## UNbO₆H₂ [P2₁/c]
hybrid DFT (HSE06) results
calculated band gap: 3.26 eV

## ReNbLa₂N₆ [Pc]
hybrid DFT (HSE06) results
calculated band gap: 1.26 eV

## SnBa₃N [P4/mmm]
DFT (r2SCAN) results
calculated band gap: 0.00 eV

## InZn₄RbSb₄ [I4]
DFT (r2SCAN) results
calculated band gap: 0.00 eV

## ilmenite NaBiO3 [R-3]
an optimally tuned hybrid with spin-orbit coupling results
calculated band gap: 3.17 eV
measured: band gap 2.53 eV

## PbKCl₅ [I4mm]
hybrid DFT (HSE06) results
calculated band gap: 2.41 eV

## GaCsI₄ [Pnma]
HSEsol results
calculated band gap: 3.30 eV

## tetragonal TiCaO₃ [I4/mcm]
r2SCANh results
calculated band gap: 3.60 eV
measured: TiCaO3 (Pnma): band gap 3.62 eV

## Be₃CuTi₂ [R3̄m]
DFT (r2SCAN) results
calculated band gap: 0.00 eV

## Co₂TeO₃Cl₂ [P2₁/m]
r2SCAN+U+rVV10 results
calculated band gap: 3.08 eV

## CaLiP [Pnma]
LAK results
calculated band gap: 1.92 eV

## PdSrO₃ [Pm3̄m]
hybrid DFT (HSE06) results
calculated band gap: 0.00 eV

## TeO₃ [Pnna]
DFT (PBE) results
calculated band gap: 1.29 eV
measured: TeO3 (VF3-type rhombohedral (phase I, beta-TeO3), R-3c): band gap 3.25 eV (powder)

## HfLaSbO₆ [P6̄c2]
hybrid DFT (HSE06) results
calculated band gap: 5.07 eV

## TiPdGe [F-43m]
DFT (r2SCAN) results
calculated band gap: 0.75 eV

## BaRa₂K₃Sb₃ [Imm2]
hybrid DFT (HSE06) results
calculated band gap: 1.45 eV